Computed values

zinc blende CuI / SCAN / second-order elastic constant C33: 56.1 GPa / second-order elastic constant C44: 24.1 GPa / second-order elastic constant C66: 24.1 GPa [measured: C44 = 18.2 GPa (sphalerite)]
β-K2SO4 / PBEsol / maximum Gamma-point phonon wavenumber with the LO-TO correction: 1166 cm-1
triclinic TlInP2Se6 [P-1], structure from r2SCAN with the rVV10 vdW correction / G₀W₀@r²SCAN, plus r²SCAN's shift by spin-orbit coupling / calculated E_gap: 2.46 eV
hexagonal strontium iron oxide (SrFe12O19) [P63/mmc] / B3LYP / calculated direct band gap: 3.10 eV [measured: smallest direct gap = 1.7 eV]
rutile GeO2 [P42/mnm] / optB86b-vdW, Reuss's bound, as under hydrostatic pressure / K_0: 215 GPa [measured: bulk modulus = 258 GPa (argutite, isothermal)]
MgZn2-type HfAl2 / vdW-DF2 / cell length a: 5.293 Å / unit-cell parameter c: 8.790 Å [measured: a = 5.23, c = 8.651 Å (Zn2Mg type)]
triclinic K2Mn(SO4)2·2H2O [P-1] / LAK / E_form: -1.69 eV atom⁻¹ [measured: K2Mn(SO4)2(H2O)2 (phase not stated): formation enthalpy = -743.7 kcal/mol (298 K)]
Sr-åkermanite (Sr2MgSi2O7) [P-421m] / PBE / E_form: -2.98 eV atom⁻¹ [measured: formation enthalpy = -921.74 kcal/mol (298 K)]
cubic BaF2 [Fm-3m] / B3LYP (remark: without LO-TO splitting) / highest optical phonon frequency at Γ: 234 cm-1 [measured: highest zone-centre phonon = 240.9 cm⁻¹ (fluorite, single crystal, 300 K, Raman spectroscopy)]
cubic intermetallic Co2MnSn [Fm-3m] / r2SCAN / cell length a: 5.952 Å [measured: a = 5.989 Å (L2_1 (Heusler))]
Ti3GeC2 [P63/mmc] / revPBE / second-order elastic constant C33: 313 GPa / second-order elastic constant C44: 124 GPa / second-order elastic constant C66: 127 GPa
tetragonal Mn2B [I4/mcm] / revPBE+D3 / spin magnetic moment μ_S on the manganese atom: 1.06 μ_B / spin magnetic moment μ_S on the boron atom: 0.00 μ_B
corundum-type Ti2O3 [R-3c] / SCAN / spin magnetic moment μ_S on the titanium atom: 0.00 μ_B
monoclinic Na2Zn3(SeO3)4 [C2/c], structure from r2SCAN relaxation / G₀W₀@HSE06 / calculated direct band gap: 6.85 eV
Cu2Sb [P4/nmm] / HSE06, corrected for spin-orbit coupling / E_form: -0.04 eV atom⁻¹ [measured: formation enthalpy = -2.75 kcal/mol, or -0.0398 eV/atom]
BiTaO4 [Pnna] / HSE06 / atomic volume: 13.9 Å^3/atom [measured: volume = 13.72 Å³/atom (diffraction)]
rhombohedral Be2SiO4 [R-3] / PBEsol / E_form: -2.84 eV atom⁻¹ [measured: formation enthalpy = -2159 kJ/mol, or -3.1963 eV/atom (298 K)]
perite (PbBiO2Cl) / revPBE / E_form: -1.16 eV atom⁻¹
natalyite (NaVSi2O6) / HSEsol / E_form: -2.85 eV atom⁻¹
Li2ZnGe [F-43m], on the r2SCAN structure / r²SCAN with independent particles and HSE06's gap, where absorption reaches 1 per μm (remark: by direct transitions alone, 1.02 eV above the indirect gap) / calculated optical band gap: 1.38 eV
dimorphite (As4S3) / B3LYP (remark: it relaxed far from the starting structure) / cell length a: 10.969 Å / b lattice parameter: 10.357 Å / unit-cell parameter c: 16.114 Å [measured: a = 11.21, b = 9.9, c = 6.58 Å (diffraction, on the paper's own axes)]
rock salt AgBr [Fm-3m] / HSEsol / Debye temperature: 153 K [measured: Debye temperature = 140 K (calorimetric, fit at T near theta/2)]
CoGa2O4 [Imma] / r²SCAN+D3 / cell length a: 5.755 Å / b lattice parameter: 5.911 Å / unit-cell parameter c: 8.344 Å
orthorhombic Li2Mo2O5(SeO3)2 [Pmn21] / BLYP / E_form: -1.70 eV atom⁻¹